DFT results

Calculations on tetragonal CdInAlTe4 [I-4] with HSEsol yield a calculated E_gap of 2.1 eV.

With DFT-r2SCAN, we obtain for orthorhombic cobalt(III) oxyhydroxide (CoO(OH)) [P212121] a calculated E_gap of 1.2 eV.

Calculations on G-phase Hf6Co16Si7 with DFT-r2SCAN yield a calculated E_gap of 0.0 eV.

With r²SCAN+rVV10, we obtain for LiBa2(HF2)F4 [Amm2] a calculated E_gap of 7.0 eV.

With DFT-HSE06, we obtain for Ag2RaGeTe4 [I222] a calculated E_gap of 0.1 eV.

Calculations on orthorhombic Rb2HgF4 [Amm2] with DFT-HSE06 yield a calculated E_gap of 4.1 eV.

Calculations on MgZrI4 [P3m1] with DFT-HSE06 yield a calculated E_gap of 1.3 eV.

With DFT-HSE06, we obtain for montroydite (HgO) [Pnma] a calculated E_gap of 2.4 eV. Measurements on it find a band gap of 1.9 eV (powder).

Calculations on BaIn2Ge2 [Pnma] with DFT-r2SCAN yield a calculated E_gap of 0.0 eV.

Calculations on triclinic OsSi4As3P [P1] with DFT-r2SCAN yield a calculated E_gap of 1.5 eV.

Calculations on rhombohedral Nb2Ru3Ge2 [R3m] with DFT-r2SCAN yield a calculated E_gap of 0.3 eV.

Calculations on monoclinic LaSiP3 [P21] with DFT-HSE06 yield a calculated E_gap of 1.1 eV.

Calculations on orthorhombic Tl2PtS2 [Immm] with DFT-HSE06 yield a calculated E_gap of 0.2 eV.

Calculations on tetragonal CsMg4Sb2P [P4/mmm] with DFT-HSE06 yield a calculated E_gap of 1.4 eV.

Calculations on WTe2 [R-3m] with DFT-HSE06 yield a calculated E_gap of 1.4 eV. Experiment gives WTe2 (1T' monolayer, Pmn21) a band gap of 0.06 eV (monolayer, film, ARPES).

Calculations on stibioclaudetite (SbAsO3) [P21/c] with DFT-HSE06 yield a calculated E_gap of 4.5 eV.